First-principles data

At the DFT-PBEsol level, CoNiCu3 (Imm2) shows a density of states within about 0.2 eV of the Fermi level of 0.990 states/eV per atom, a spin polarisation near the Fermi level of -60.98 % and a largest spin moment on one atom of 1.561 μB.

At the r²SCAN+D3(BJ) level, monoclinic C8H10N2 (P21/c) (P = 2 GPa) (remark: doubtful) shows a mean electron mass of 1.58 electron masses.

According to DFT (LDA), trigonal CsGeO6Cl (P312) (remark: doubtful) has a hole mass (harmonic mean over directions) of 5.138 m_e.

According to DFT-PBEsol, rhombohedral CaAu4P2 (R-3m) has a density of states within about 0.2 eV of the Fermi level of 0.199 states/eV per atom.

At the HISS level, cubic Ba2UMnS6 (Fm-3m) (+0.5% axial strain in the [110] direction) shows a largest spin moment on one atom of 4.146 μB.

At the DFT-HSE06 level, rhombohedral MgVO3 (R-3) (antiferromagnetic order between adjacent (10-10) planes) shows a net moment of 0.00 μB per atom.

According to RPA@r²SCAN, orthorhombic Tl2AgSb (Amm2) (remark: doubtful: it includes the strain energy of another functional's geometry) has an energy of formation of 0.12 eV per atom.

At the optB88-vdW level, orthorhombic Ag5Pd3Al (Imm2) ((010)-plane biaxial strain: +1.2%) shows a density of states within about 0.2 eV of the Fermi level of 0.286 states/eV per atom.

According to PET-OMat-S (machine-learned potential), tetragonal CaLi2SiTe4 (I-42m) has a bulk modulus of 25 GPa.

According to DFT-r2SCAN, C4H7BrClNS2 (Cc) has an energy of formation of -0.16 eV per atom.

According to PET-OMat-S (machine-learned potential), orthorhombic CsPbBr3 (Cmcm) (+1% axial strain in the [100] direction) has a volume of 40.9 Å³ per atom. As measured, unstrained CsPbBr3 (Pnma) has a volume of 39.66 Å³/atom (293 K, diffraction).

At the DFT (LDA) level, cubic LiPbBr3 (Pm-3m) shows a mean electron mass of 0.55 electron masses.